Simulation summary

- tetragonal thorium oxysulfide (space group P4/nmm), geometry optimized with r2SCAN: HSE06 with spin-orbit coupling calculated band gap 1.91 eV; vs measured: band gap = 2.22 eV (single crystal, single-crystal optical absorption)
- chalcopyrite copper gallium telluride (space group I-42d), structure from r2SCAN with the rVV10 vdW correction: DD-r2SCANH with spin-orbit coupling calculated band gap 1.07 eV; vs measured: band gap = 1.18 eV (chalcopyrite)
- Cs2Hg3S4 (space group Ibam), on the r2SCAN+rVV10 structure: G0W0@r2SCAN calculated band gap 3.34 eV; vs measured: band gap = 2.81 eV (direct)
- trirutile cobalt tantalate: revPBE calculated band gap 0.74 eV; vs measured: optical gap = 3.22 eV (taking the gap as direct, at an unstated temperature, by diffuse reflectance, on a powder)
- monoclinic zirconium triselenide (space group P2_1/m), structure from r2SCAN with the rVV10 vdW correction: HSE06 calculated band gap 1.04 eV; vs measured: optical gap = 1.25 eV (ZrSe3 type)
- Pb3BiV3O12 (space group Cc), on the r2SCAN structure: an optimally tuned hybrid with spin-orbit coupling calculated band gap 3.79 eV
- Ag8SnSe6 (space group Pmn21), on the r2SCAN structure: HSE06 with spin-orbit coupling (remark: it relaxed far from the starting structure) calculated band gap 0.79 eV; vs measured: band gap = 0.82 eV
- cubic CsSnCl3 (space group Pm-3m): r2SCAN+D3 calculated band gap 0.89 eV; vs measured: optical gap = 2.83 eV (at room temperature, by diffuse reflectance, on a powder)
- monoclinic B3 Cd4 Lu1 O10 (space group Cm): r2SCAN0 calculated band gap 4.90 eV
- vacancy-ordered double perovskite cesium tellurium bromide: HSE06+D3 calculated band gap 2.52 eV; vs measured: optical gap = 2.2 eV (optical)
- monoclinic Ga4 S7 Sn1 (space group Pc), geometry optimized with r2SCAN: DD-r2SCANH with spin-orbit coupling calculated band gap 3.76 eV; vs measured: band gap = 3.1 eV
- cesium silver bismuth bromide double perovskite, structure from r2SCAN with the rVV10 vdW correction: PBE0 calculated band gap 2.68 eV; vs measured: band gap = 2.19 eV (double perovskite, earlier high-pressure experiment)
- high-temperature Ru2Ge3, geometry optimized with r2SCAN: HSE06 calculated band gap 0.83 eV; vs measured: band gap = 0.34 eV (tetragonal (high-temperature), high-temperature phase, from resistivity, resistivity vs temperature)
- orthorhombic Ba1 Ho2 O5 Zn1 (space group Pnma): r2SCAN0 (remark: 4f levels left out) calculated band gap 5.80 eV
- orthorhombic Cs2 Hg1 S8 Sn3 (space group P2_12_12_1): PBE0 calculated band gap 3.62 eV; vs measured: band gap = 2.72 eV (orthorhombic)
- half-Heusler YNiSb: rev-vdW-DF2 calculated band gap 0.28 eV